Mo<sub>2</sub>SeTe<sub>3</sub> (P3m1, #156), uniaxial strain ε = -0.8% along [0001] by rev-vdW-DF2 → cell length a 3.478 Å, lattice parameter c 13.68 Å, density 7.574 g cm⁻³, average nearest-neighbour interatomic distance 2.671 Å, shortest bond length from Se to its first coordination sphere 2.568 Å, d<sub>max</sub> from Se to its first coordination shell 2.568 Å
Ruddlesden-Popper Sr3Fe2O6 (I4/mmm) by PBE+U → cell length a 3.938 Å, lattice parameter c 20.22 Å
Li<sub>2</sub>ZnV<sub>2</sub>O<sub>7</sub> (P-42<sub>1</sub>m, #113) by PBE+U → cell length a 8.397 Å, lattice parameter c 5.369 Å
Li<sub>2</sub>PdO<sub>2</sub> (Immm, #71) by DFT (PBE) → cell length a 3.025 Å, b lattice parameter 3.796 Å, lattice parameter c 9.255 Å, density 4.760 g cm⁻³, average nearest-neighbour interatomic distance 1.971 Å, shortest bond length from O to its first coordination sphere 1.949 Å; vs measured: a = 2.975, b = 3.74, c = 9.354 Å (diffraction, on the paper's own axes), density 4.85 g/cm³ (Li2CuO2 type, single crystal, X-ray density, single-crystal X-ray diffraction)
ZrSSe, sheet by DFT (PBEsol) → cell length a 3.685 Å, average nearest-neighbour interatomic distance 2.590 Å, out-of-plane distance between the outermost atoms 3.027 Å
EuPt<sub>2</sub>Ge (Pnma, #62) by PBE+U → cell length a 7.743 Å, b lattice parameter 7.065 Å, lattice parameter c 5.828 Å
NbMoPt<sub>4</sub>Si<sub>6</sub> (Pm, #6), uniaxial strain ε = -1.5% along [010] by DFT (PBEsol) → cell length a 5.495 Å, b lattice parameter 3.478 Å, lattice parameter c 9.245 Å, density 10.69 g cm⁻³, average nearest-neighbour interatomic distance 2.441 Å, shortest bond length from Si to its first coordination sphere 2.394 Å
WTiO<sub>4</sub> (Cmmm, #65), uniaxial strain ε = -1% along [100] by DFT (PBE) → cell length a 6.618 Å, b lattice parameter 6.918 Å, lattice parameter c 2.889 Å, density 7.423 g cm⁻³, average nearest-neighbour interatomic distance 1.984 Å, shortest bond length from Ti to its first coordination sphere 1.976 Å
Cr<sub>2</sub>HfTiN<sub>4</sub> (P2/m, #10) by DFT (PBE) → cell length a 5.066 Å, b lattice parameter 3.086 Å, lattice parameter c 5.325 Å, density 8.232 g cm⁻³, average nearest-neighbour interatomic distance 2.112 Å, ∠(a, c) of the conventional cell 110.6 degrees
BiSbTe<sub>3</sub> (R3m, #160), at a pressure of 8 GPa by DFT (PBEsol) → cell length a 3.996 Å, lattice parameter c 29.81 Å, density 8.624 g cm⁻³, average nearest-neighbour interatomic distance 3.026 Å
willemite-II silicon nitride by DFT (PBEsol) → cell length a 6.457 Å, density 3.461 g cm⁻³, average nearest-neighbour interatomic distance 1.748 Å, shortest bond length from Si to its first coordination sphere 1.748 Å, d<sub>max</sub> from Si to its first coordination shell 1.748 Å; vs measured: Si3N4 (phase not stated): density 3.184 g/cm³
CrNiAs (P-62m), -3.6% biaxial strain in the (0001) plane by DFT (PBE) → cell length a 5.992 Å, lattice parameter c 3.750 Å, density 7.931 g cm⁻³, average nearest-neighbour interatomic distance 2.365 Å, shortest bond length from Cr to its first coordination sphere 2.476 Å, d<sub>max</sub> from Cr to its first coordination shell 2.860 Å; vs measured: unstrained CrNiAs (P-62m): a = 6.102, c = 3.654 Å (diffraction)
RuIrCo (P3m1) by DFT (PBEsol) → cell length a 2.642 Å, lattice parameter c 6.326 Å, density 15.29 g cm⁻³, average nearest-neighbour interatomic distance 2.555 Å, shortest bond length from Ru to its first coordination sphere 2.536 Å, d<sub>max</sub> from Ru to its first coordination shell 2.681 Å
K<sub>3</sub>YV<sub>2</sub>O<sub>8</sub> (P-3m1, #164) by PBE+U → cell length a 6.010 Å, lattice parameter c 7.689 Å; vs measured: a = 5.889, c = 7.63 Å (293 K, diffraction)
In4Te2SeS (P3m1), P3m1 order with 0% unlike pairs by PBE+D3(BJ) → cell length a 4.132 Å, lattice parameter c 16.83 Å, density 5.509 g cm⁻³, average nearest-neighbour interatomic distance 2.717 Å
FeNbS4 (P2/m), at 3 GPa by rev-vdW-DF2 → cell length a 5.439 Å, b lattice parameter 3.302 Å, lattice parameter c 5.478 Å, density 4.677 g cm⁻³, average nearest-neighbour interatomic distance 2.316 Å, average distance from the S site to its 3 nearest neighbors 2.364 Å
Ni<sub>2</sub>CuSn (R3m, #160), (0001) biaxial strain, ε = +2% by DFT (PBEsol) → cell length a 4.244 Å, lattice parameter c 20.30 Å, density 9.429 g cm⁻³, average nearest-neighbour interatomic distance 2.528 Å, shortest bond length from Ni to its first coordination sphere 2.502 Å, d<sub>max</sub> from Ni to its first coordination shell 2.973 Å
In<sub>2</sub>GeSiO<sub>7</sub> (Cm, #8), (100) biaxial strain, ε = -0.8% by DFT (PBEsol) → cell length a 6.649 Å, b lattice parameter 8.700 Å, lattice parameter c 4.810 Å, density 5.393 g cm⁻³, average nearest-neighbour interatomic distance 1.760 Å, shortest bond length from Ge to its first coordination sphere 1.744 Å
NaScO<sub>2</sub> (I4<sub>1</sub>/amd, #141), at a pressure of 1.5 GPa by DFT (PBEsol) → cell length a 4.374 Å, lattice parameter c 9.291 Å, density 3.735 g cm⁻³, average nearest-neighbour interatomic distance 2.110 Å, shortest bond length from O to its first coordination sphere 2.080 Å, d<sub>max</sub> from O to its first coordination shell 2.200 Å
CuIn4 (I4/mmm) by DFT (PBE) → cell length a 3.302 Å, lattice parameter c 21.65 Å, density 7.356 g cm⁻³, average nearest-neighbour interatomic distance 3.045 Å
Zr3NbTi4Si8 (Pmm2), -0.8% biaxial strain in the (001) plane by DFT (PBE) → cell length a 3.709 Å, b lattice parameter 7.580 Å, lattice parameter c 9.107 Å, density 5.077 g cm⁻³, average nearest-neighbour interatomic distance 2.624 Å, shortest bond length from Zr to its first coordination sphere 2.694 Å
GaNbC<sub>2</sub> (P6<sub>3</sub>mc, #186) by DFT (PBE) → cell length a 3.436 Å, lattice parameter c 10.88 Å, density 5.574 g cm⁻³, average nearest-neighbour interatomic distance 2.029 Å
Ti2MoFe (P2/m), +2% uniaxial strain along [001] by DFT (PBE) → cell length a 2.747 Å, b lattice parameter 4.114 Å, lattice parameter c 5.244 Å, density 7.003 g cm⁻³, average nearest-neighbour interatomic distance 2.570 Å, shortest bond length from Mo to its first coordination sphere 2.609 Å
Fe3Ni2 (Fmmm), +1% biaxial strain in the (001) plane by DFT (PBEsol) → cell length a 3.074 Å, b lattice parameter 3.795 Å, lattice parameter c 18.73 Å, density 8.659 g cm⁻³, average nearest-neighbour interatomic distance 2.402 Å, shortest bond length from Fe to its first coordination sphere 2.395 Å
CdSnMgO<sub>3</sub> (Pmm2, #25) by r2SCAN meta-GGA → cell length a 3.566 Å, b lattice parameter 11.79 Å, lattice parameter c 4.939 Å, density 4.854 g cm⁻³, average nearest-neighbour interatomic distance 2.016 Å, shortest bond length from Mg to its first coordination sphere 1.931 Å
WMo (Cmmm, #65), (010) biaxial strain, ε = +1.5% by DFT-LDA → cell length a 3.176 Å, b lattice parameter 4.364 Å, lattice parameter c 4.499 Å, density 14.90 g cm⁻³, average nearest-neighbour interatomic distance 2.699 Å, shortest bond length from Mo to its first coordination sphere 2.699 Å
Sc<sub>6</sub>GaN<sub>7</sub> (Immm, #71), (001) biaxial strain, ε = +0.5% by DFT (PBEsol) → cell length a 3.158 Å, b lattice parameter 4.489 Å, lattice parameter c 21.84 Å, density 4.694 g cm⁻³, average nearest-neighbour interatomic distance 2.211 Å, shortest bond length from Ga to its first coordination sphere 2.176 Å
Ti<sub>8</sub>Si<sub>7</sub>Ge (Fmmm, #69) by DFT (PBEsol) → cell length a 7.235 Å, b lattice parameter 8.340 Å, lattice parameter c 15.16 Å, density 4.734 g cm⁻³, average nearest-neighbour interatomic distance 2.612 Å
MgScGe<sub>2</sub> (Amm2, #38) by DFT (PBEsol) → cell length a 3.746 Å, b lattice parameter 4.041 Å, lattice parameter c 9.974 Å, density 4.719 g cm⁻³, average nearest-neighbour interatomic distance 2.665 Å, shortest bond length from Sc to its first coordination sphere 2.771 Å
CrFeV2O8 (C2/m) by PBE+U → cell length a 10.04 Å, b lattice parameter 9.082 Å, lattice parameter c 6.930 Å, ∠(a, c) of the conventional cell 107.2 degrees
Rh<sub>3</sub>Co<sub>2</sub>Al<sub>5</sub> (C2/m, #12) by DFT (PBE) → cell length a 12.50 Å, b lattice parameter 4.168 Å, lattice parameter c 5.117 Å, density 7.272 g cm⁻³, average nearest-neighbour interatomic distance 2.513 Å, ∠(a, c) of the conventional cell 105.9 degrees
SiGe<sub>5</sub>N<sub>8</sub> (Pm, #6), (001) biaxial strain, ε = +1.6% by r2SCAN meta-GGA → cell length a 8.093 Å, b lattice parameter 3.101 Å, lattice parameter c 7.936 Å, density 4.875 g cm⁻³, average nearest-neighbour interatomic distance 1.815 Å, shortest bond length from Si to its first coordination sphere 1.735 Å